How well do first-principles methods describe NaBa3NbO6 (R-3c)?

Lattice constant c
- calculated, r2SCAN: 11.92 Å
- experiment: 11.953 Å (Guinier-Simon X-ray powder diffraction)

Lattice constant a
- calculated, r2SCAN: 10.3 Å
- experiment: 10.266 Å (Guinier-Simon X-ray powder diffraction)